Simulation summary

compound  symmetry  case  functional  result  lab value
Ge2SSe  Pmn21  -0.5% uniaxial strain along [100]  GW (G0W0 from PBE)  calculated E_g (direct) 1.416 eV  unstrained Ge2SSe (alloy, Pnma): smallest direct gap 1.38 eV (polarised absorption and photoreflectance)
FeNi2Pt  F-43m  -  MACE-MPA-0 (machine-learned potential)  elastic stiffness constant C11 154.2 GPa; elastic stiffness constant C12 227.9 GPa; elastic stiffness constant C44 112.5 GPa  -